We ran DFT-HSE06 on Ge3S2Se2Te2 [P3m1] (at the lattice parameters of Sn3S2Se2Te2) and found that its computed band gap is 0.00 eV.

We ran PET-OMAD-S (machine-learned potential) on Y3Zn2 [Cmmm] and found that its volume per atom is 24.4 Å³ per atom.

We ran BLYP on ZnAgPd2 [P4/mmm] (at the lattice parameters of Au2AgZn) and found that its electronic density of states near the Fermi level (within about 0.2 eV) is 0.253 states/eV per atom.

We ran DFT-HSE06 on HgNaPS4 [I-4] and found that its computed band gap is 3.24 eV.

When Si2Ge3C [Imm2] (at 10 GPa) is calculated with MS-B86bl (remark: doubtful: the cell isn't fully relaxed), the electronic density of states near the Fermi level (within about 0.2 eV) is 0.030 states/eV per atom.

We ran DFT-PBEsol on Ca2NI [P63/mmc] (+3% (10-10) biaxial strain, out-of-plane dimension fixed) (remark: without LO-TO splitting) and found that its ω_max(Γ) is 443 cm^-1.

When WNbHfC2 [R3m] is calculated with DFT-r2SCAN, the ΔE_f is -0.60 eV/atom.

We ran DFT-r2SCAN on AuSr2LiO4 [P4/mmm] and found that its ΔE_f is -2.08 eV/atom.

When In2CuAgTe4 [I-42m] is calculated with DFT-r2SCAN, the unit cell dimension a is 6.370 Å, the length of lattice vector c is 12.66 Å, the mass per unit volume is 5.892 g/cm3 and the average distance from each atom to its closest neighbor is 2.667 Å.

We ran PET-OMAD-S (machine-learned potential) on InSc2YN4 [I4/mmm] and found that its lowest zone-center optical phonon frequency (negative if imaginary) is 142.4 cm^-1, its κ_l,avg (300 K) is 6.071 W/(m·K), its lattice thermal conductivity perpendicular to the c axis at room temperature is 6.390 W/(m·K), its lattice thermal conductivity κ_L along c at room temperature is 5.432 W/(m·K) and its κ_l,avg (300 K, no isotope scattering) is 6.073 W/(m·K).

When FeMn4 [I4/m] (at 6 GPa) is calculated with DFT-r2SCAN (remark: doubtful: it relaxed to a cell whose proportions differ from the given one's by over 8%), the net spin moment is 1.39 μB/atom.

When InAl3P4 [Amm2] (at 6 GPa) is calculated with DFT-r2SCAN, the volume per atom is 20.4 Å³ per atom.

We ran DFT-r2SCAN on SnIn6ZnN8 [P-42m] (remark: doubtful) and found that its κ_l,avg (300 K) is 47.82 W/(m·K), its lattice thermal conductivity perpendicular to the c axis at room temperature is 49.10 W/(m·K), its lattice thermal conductivity κ_L along c at room temperature is 45.26 W/(m·K) and its κ_l,avg (300 K, no isotope scattering) is 49.64 W/(m·K).

When anatase-type TaNO (under biaxial strain of -4.5% in the (001) plane) is calculated with DFT-r2SCAN, the ΔE vs. the undeformed cell is 58.49 meV/atom and the average in-plane normal stress (+ tensile, − compressive) is -14.61 GPa.

When AlGaIn3N5 [R3m] (under biaxial strain of +1.5% in the (10-10) plane) is calculated with PET-OMat-S (machine-learned potential), the lowest zone-center optical phonon frequency (negative if imaginary) is 60.32 cm^-1.

We ran DFT-r2SCAN on CaSrNCl [R-3m] (remark: doubtful) and found that its hole conductivity effective mass (directional harmonic mean) is 2.724 m₀.

When InAu [P4/nmm] is calculated with DFT-HSE06, the electronic density of states near the Fermi level (within about 0.4 eV) is 0.260 states/eV per atom.

When rock-salt GaN [Fm-3m] (under biaxial strain of -3% in the (111) plane) is calculated with DFT (LDA), the volume per atom is 8.9 Å³ per atom. When unstrained GaN (P63mc) is measured, the volume is 11.52 Å³/atom (diffraction).

We ran revTPSS on Au [Fm-3m] (+3% uniaxial strain along [110]) and found that its electronic density of states near the Fermi level (within about 0.2 eV) is 0.285 states/eV per atom, its average electron speed at the Fermi level is 13.47 10⁵ m/s, its isotropically averaged Drude plasma energy is 8.856 eV and its ρ_0λ averaged over transport directions is 8.569 10⁻¹⁶ Ω m². Experimentally, unstrained Au (Fm-3m) has a plasma energy of 9.03 eV (Drude fit by eye to infrared optical constants).

When WMo4 [R-3m] is calculated with DFT-HSE06, the ΔE_f is 0.00 eV/atom.

When IrKTe2 [P-3m1] is calculated with TM, the ΔE_f is -0.56 eV/atom.

We ran DFT-HSE06 on Al3In2P5 [I-4m2] (at 2 GPa) and found that its computed band gap is 2.01 eV.

We ran PET-OMat-S (machine-learned potential) on Ti6CN5 [R32] and found that its volume per atom is 10.0 Å³ per atom.

We ran AM05 on SrLaI5 [C2/c] and found that its ΔE_f is -1.78 eV/atom.

When RhNa2CsCl6 [R-3] is calculated with DD-RSH-CAM, the computed lowest direct bandgap is 6.805 eV.

We ran DFT-HSE06 on Pb2SiGe5 [Cm] and found that its computed band gap is 0.00 eV.

When GaPdYMg [F-43m] is calculated with DFT-PBEsol, the Debye characteristic temperature from elastic data is 265.2 K.

We ran MEAM (force field) on L10 PtV (uniaxial [001] strain of -2%) and found that its ΔE vs. the undeformed cell is 11.73 meV/atom and its σ_uniaxial (tensile > 0) is -14.33 GPa.

When W3Ta2Ti [P2/m] is calculated with DFT-HSE06, the electronic density of states near the Fermi level (within about 0.2 eV) is 0.628 states/eV per atom.

We ran DFT-PBEsol on TiZrBa2O6 [Fm-3m] (uniaxial [111] strain of -1.5%) and found that its ΔE vs. the undeformed cell is 2.459 meV/atom and its σ_uniaxial (tensile > 0) is -3.906 GPa.

We ran DFT-HSE06 on AgFr2AsCl6 [Fm-3m] (+2.4% (001) biaxial strain, out-of-plane dimension fixed) and found that its computed lowest direct bandgap is 3.280 eV.

When In2As [P63/mmc] is calculated with r2SCAN+SOC (remark: doubtful), the electronic density of states near the Fermi level (within about 0.2 eV) is 0.327 states/eV per atom.